Simulation summary

| formula | space group | case | functional | remark | result | measured |
|---|---|---|---|---|---|---|
| NiCoAlNb | Pmmm | - | PBEsol | - | density of states within about 0.2 eV of the Fermi energy 0.776 states/eV per atom; mean Fermi velocity ⟨v_F⟩ 3.414 10⁵ m/s | - |
| Cu3TeS3Cl | R3m | +0.8% biaxial strain in the (0001) plane | PBE | without LO-TO splitting | highest optical phonon frequency at Γ 327 1/cm | unstrained Cu3TeS3Cl (R3m): highest zone-centre phonon = 359 cm⁻¹ (powder, Raman) |